CsErS2 (R-3m, rhombohedral), +2.4% biaxial strain in (0001), no Poisson relaxation
functional: PBEsol
remark: without LO-TO splitting
highest phonon wavenumber at q = 0 (without LO–TO splitting): 245 cm^-1

rhombohedral potassium niobate (R3m, rhombohedral), uniaxially strained by +1.5% along [11-20]
functional: r2SCAN
remark: without LO-TO splitting
highest phonon wavenumber at q = 0 (without LO–TO splitting): 606 cm^-1
measured: unstrained KNbO3 (R3m): highest zone-centre phonon 600 cm⁻¹ (A1(TO) frequency)

MnFe2ZnN (P4/mmm, tetragonal), biaxial ε∥ = -1%, (110) plane
functional: PET-OMat-S (machine-learned potential)
remark: without LO-TO splitting
highest phonon wavenumber at q = 0 (without LO–TO splitting): 599 cm^-1

copper(I) tetracyanoborate (CuBC4N4) (P-43m, cubic), biaxial ε∥ = -2.4%, (111) plane
functional: N12
remark: without LO-TO splitting
highest phonon wavenumber at q = 0 (without LO–TO splitting): 2375 cm^-1

cubic perovskite potassium tantalate, shear strain of +3.6% between the [001] and [110] directions
functional: HSE06
remark: without LO-TO splitting
highest phonon wavenumber at q = 0 (without LO–TO splitting): 546 cm^-1
measured: unstrained KTaO3 (Pm-3m): highest zone-centre phonon 546 cm⁻¹ (single crystal, 300 K, hyper-Raman scattering)

L12 CrPt3 (Pm-3m, cubic)
functional: PBEsol
remark: without LO-TO splitting
highest phonon wavenumber at q = 0 (without LO–TO splitting): 207 cm^-1

SrTaP2O8 (C2/m, monoclinic)
functional: PET-OMat-S (machine-learned potential)
remark: without LO-TO splitting
highest phonon wavenumber at q = 0 (without LO–TO splitting): 1152 cm^-1

CaPd3ZnAl (P2/m, monoclinic)
functional: r2SCAN
remark: without LO-TO splitting
highest phonon wavenumber at q = 0 (without LO–TO splitting): 324 cm^-1

Mo2Ru3Ni (P3m1, trigonal)
functional: PET-OMat-S (machine-learned potential)
remark: without LO-TO splitting
highest phonon wavenumber at q = 0 (without LO–TO splitting): 245 cm^-1

mercury peroxide (HgO2) (Pa-3, cubic), under 15 GPa
functional: PBEsol
remark: without LO-TO splitting
highest phonon wavenumber at q = 0 (without LO–TO splitting): 846 cm^-1

ordered Hg0.25Cd0.75Te (I-42m, tetragonal)
functional: r2SCAN
remark: without LO-TO splitting
highest phonon wavenumber at q = 0 (without LO–TO splitting): 151 cm^-1

BaSb2O4 (R-3m)
functional: SevenNet-0+D3(BJ) (machine-learned potential)
remark: without LO-TO splitting
highest phonon wavenumber at q = 0 (without LO–TO splitting): 710 cm^-1

K6O2S (P-31m, trigonal), under 3 GPa
functional: r2SCAN
remark: without LO-TO splitting
highest phonon wavenumber at q = 0 (without LO–TO splitting): 344 cm^-1

Y4AgZn (P4/mmm)
functional: MACE-MPA-0 (machine-learned potential)
remark: without LO-TO splitting
highest phonon wavenumber at q = 0 (without LO–TO splitting): 134 cm^-1

SrCuBr4 (I4/mcm, tetragonal)
functional: r2SCAN
remark: without LO-TO splitting
highest phonon wavenumber at q = 0 (without LO–TO splitting): 211 cm^-1

kesterite Cu2ZnSnSe4 (I-4)
functional: r2SCAN
remark: without LO-TO splitting
highest phonon wavenumber at q = 0 (without LO–TO splitting): 225 cm^-1
measured: highest zone-centre phonon 236 cm⁻¹ (powder, Raman)